Computed values

* In$_{2}$GaP$_{2}$Sb (No. 44): PBEsol (remark: without LO-TO splitting) ω$_{max}$(Γ) 345 cm-1
* B20 MnSi (No. 198), under uniaxial strain of +2% in the [110] direction: AM05 computed E$_{gap}$ 0.00 eV [observed: unstrained MnSi (P213): band gap = 0 eV (a metal, no gap)]
* Ge$_{3}$C (No. 186), +2.25% biaxial strain in (0001), no Poisson relaxation: MACE-MPA-0 (machine-learned potential) total energy per atom referenced to zero strain 11.77 meV atom⁻¹, average of the two in-plane principal stresses (tension taken as positive) 4.614 GPa
* Sc2Hf5ZrN2 (Amm2), -2.25% biaxial strain in the (100) plane: PET-OMat-S (machine-learned potential) volume 18.2 Å^3/atom
* HfTi$_{5}$C$_{3}$N$_{3}$ (No. 8): PBEsol ΔE$_{f}$ -1.45 eV per atom
* In4AlBN6 (P3m1): r²SCAN0 computed E$_{gap}$ 2.03 eV
* Al$_{2}$PAs (No. 156), under +2.4% shear between [1-100] and [0001]: PBE (remark: doubtful) average electron effective mass 0.32 m0
* PbSrTi$_{2}$O$_{6}$ (No. 99): PBE density ρ 6.398 g/cm3, average nearest-neighbor distance ⟨d$_{NN}$⟩ 2.048 angstrom, unit-cell parameter a 3.928 angstrom, average nearest-neighbor distance at the 12-coordinate Pb site 2.844 angstrom
* TaNbCo$_{6}$ (No. 187), under uniaxial strain of +0.75% in the [11-20] direction: PBE DOS within ~0.2 eV of E$_{F}$ 0.997 states/eV per atom, total energy per atom referenced to zero strain 0.638 meV atom⁻¹, uniaxial stress (+ tensile, − compressive) 2.319 GPa
* HfZrO$_{4}$ (No. 65): PBE density ρ 7.170 g/cm3, average nearest-neighbor distance ⟨d$_{NN}$⟩ 2.101 angstrom, unit-cell parameter a 6.894 angstrom, b 6.908 angstrom, lattice parameter c 3.246 angstrom, smallest separation between any zirconium atom and another atom 2.110 angstrom
* Hf3SnS8, sheet: PBEsol E$_{vac}$ − E$_{F}$ 6.63 eV
* GeSi3O8 (Fmm2), at 12 GPa: PBEsol average electron effective mass 0.68 m0
* tetragonal Cs1 F6 Na2 Sc1 (I4/m, #87): LDA average electron effective mass 0.58 m0
* TaCrMoC3 (P3m1): PBEsol DOS within ~0.2 eV of E$_{F}$ 0.463 states/eV per atom, spin polarization ratio near the Fermi energy 0.57 %, maximum local spin moment 1.367 μ_B
* Ag$_{6}$TiV$_{2}$F$_{18}$ (No. 1): r2SCAN maximum local spin moment 1.000 μ_B
* TmLa (No. 187), under +3.38% shear between [1-100] and [11-20]: PBE average nearest-neighbor distance ⟨d$_{NN}$⟩ 3.672 angstrom, min. La–1NN distance 3.672 angstrom, maximum first-shell bond length around lanthanum 3.787 angstrom
* L12 Pd$_{3}$Sn: PBEsol wavenumber of the lowest-lying optical phonon at the Brillouin zone centre (negative if imaginary) 112.7 cm-1
* Ag2AlGaSe4 (I-4): r2SCAN wavenumber of the lowest-lying optical phonon at the Brillouin zone centre (negative if imaginary) 26.34 cm-1
* NbZrCN (No. 123), under uniaxial strain of -0.5% in the [100] direction: LDA electronic DOS g(E$_{F}$) 0.346 states/eV per atom, Fermi velocity averaged over the Fermi surface 7.975 10⁵ m/s, total energy per atom referenced to zero strain 0.400 meV atom⁻¹, uniaxial stress (+ tensile, − compressive) -2.225 GPa
* monoclinic AlGaO$_{3}$ (No. 12): HSE06@PBE computed E$_{gap}$ 5.07 eV [observed: AlGaO3 (alloy, R-3c): band gap = 6.45 eV (film, XPS energy-loss onset)]
* W$_{2}$SSe$_{3}$ (No. 187): LAK (remark: doubtful: it includes the strain energy of another functional's geometry) ΔE$_{f}$ -0.54 eV per atom
* CdSnO$_{3}$ (No. 12): TPSS computed min. direct gap 0.899 eV [observed: CdSnO3 (Pnma): band gap = 3.0 eV (powder)]
* CdNiO$_{2}$ (No. 166), -1.2% (0001) biaxial strain: PBE unit-cell parameter a 3.134 angstrom, lattice parameter c 15.86 angstrom, density ρ 7.502 g/cm3, average nearest-neighbor distance ⟨d$_{NN}$⟩ 2.188 angstrom, min. Ni–1NN distance 2.129 angstrom, maximum first-shell bond length around nickel 2.129 angstrom
* Sb$_{2}$S$_{3}$, nanosheet: HSE06 electron affinity 4.93 eV